Computed values

Compound; Symmetry; Method; Result; lab value
Fe3IBr7; #1; r2SCAN+U+rVV10; "calculated least direct gap 1.22 eV; calculated band gap with spin-orbit coupling 1.13 eV"; -
CsKCN2; #8; r²SCAN; calculated least direct gap 3.34 eV; -
cubic double perovskite Sr2MgTeO6; #225; r²SCAN; "calculated least direct gap 3.44 eV; calculated band gap with spin-orbit coupling 3.44 eV"; -
orthorhombic LaInO3; Pnma; GW (G0W0 from r2SCAN); "calculated least direct gap 4.70 eV; quasiparticle weight at valence top 0.78; quasiparticle weight at conduction bottom 0.83; calculated band gap with spin-orbit coupling 4.70 eV; calculated least direct gap with spin-orbit coupling 4.70 eV"; -
RbCd2Cl5; #63; r2SCAN+rVV10; calculated least direct gap 3.57 eV; -
yttrium niobate (YNbO4); #13; HSE; "calculated least direct gap 5.33 eV; calculated band gap with spin-orbit coupling 4.98 eV"; YNbO4 (monoclinic fergusonite, C2/c): band gap 4.55 eV (powder, UV-vis diffuse reflectance)
NaFeZr2F11; #12; HSE; calculated least direct gap 3.80 eV; -
KHgBr2Cl; #11; r2SCAN+rVV10; "calculated least direct gap 2.86 eV; calculated band gap with spin-orbit coupling 2.57 eV"; -
V6O7F5; #1; HSE; calculated least direct gap 1.68 eV; -
Rb2Sc4O7; #162; HSE; "calculated least direct gap 6.14 eV; calculated band gap with spin-orbit coupling 5.99 eV"; -
humboldtine (FeC2O4·2H2O); -; HSE; calculated least direct gap 2.84 eV; -
C4H4O4N2; #14; HSE; "calculated least direct gap 2.84 eV; calculated band gap with spin-orbit coupling 2.84 eV"; -
USe2Br2; P-1; HSE; calculated least direct gap 2.31 eV; -
C5H4CdN2O5; P21/c; HSE; "calculated least direct gap 4.13 eV; calculated band gap with spin-orbit coupling 4.13 eV"; -
Eu2BN2I; #11; r²SCAN; "calculated least direct gap 0.42 eV; calculated band gap with spin-orbit coupling 0.17 eV"; -
Na3Ga3Te2O12 garnet; -; HSE; "calculated least direct gap 4.00 eV; calculated band gap with spin-orbit coupling 4.00 eV; calculated least direct gap with spin-orbit coupling 4.00 eV"; -
Ru2HfSi; #225; HSE; "calculated least direct gap 0.91 eV; calculated band gap with spin-orbit coupling 0.80 eV; calculated least direct gap with spin-orbit coupling 0.86 eV"; -
Cu2CdSnTeSe3; #8; HSE; "calculated least direct gap 0.60 eV; calculated band gap with spin-orbit coupling 0.50 eV; calculated least direct gap with spin-orbit coupling 0.50 eV"; -
BaCu2Ge2O7; Pnma; r2SCAN+U; calculated least direct gap 2.46 eV; -
Fr2SiCl6; #225; HSE; "calculated least direct gap 4.69 eV; calculated band gap with spin-orbit coupling 4.66 eV; calculated least direct gap with spin-orbit coupling 4.66 eV"; -
P2TeS6; #146; HSE; "calculated least direct gap 2.40 eV; calculated band gap with spin-orbit coupling 1.79 eV; calculated least direct gap with spin-orbit coupling 2.15 eV"; -
Pb2Cu3O2(NO3)2(SeO3)2; #36; r2SCAN+U+rVV10; "calculated least direct gap 2.13 eV; calculated band gap with spin-orbit coupling 1.83 eV"; -
AcCrPuO6; #163; r2SCAN+U; "calculated least direct gap 0.95 eV; calculated band gap with spin-orbit coupling 0.78 eV"; -
Cd3O2Cl2; P21/c; r²SCAN; calculated least direct gap 1.95 eV; -